Simulation summary

r2SCAN meta-GGA predicts that Cu3As (space group Pm-3m, No. 221) has a volume per atom of 23.2 Å3/atom. When Cu3As (P-3c1) is measured, the volume is 13.48 Å³/atom (diffraction). PET-OMAD-S (machine-learned potential) gives GaAl2As2Sb (space group Imm2, No. 44) (+3.6% biaxial strain in the (010) plane) a volume per atom of 26.0 Å3/atom. r2SCAN meta-GGA predicts that LuAs2P (space group Pm) has a volumetric mass density of 7.289 g/cm^3, a nearest-neighbor distance averaged over all atoms of 2.485 Å, a lattice parameter along the a axis of 3.925 Å, a b of 3.875 Å, a c-axis length of 5.635 Å and a cell angle beta (conventional cell) of 109.0 deg. SCAN+rVV10 predicts that MgPb2S3 (space group Immm) has a formation energy per atom of -0.93 eV atom⁻¹.